{"formula": "rhombohedral PdZnF6", "sg": "R-3", "case": "compare: mixture", "xc": "RPBE", "RPBE equilibrium volume [A^3/atom]": 14.06, "RPBE enthalpy of formation ΔH_f at 0 K [eV/atom]": -1.587, "lab value": "volume 12.10 Å³/atom (diffraction)"}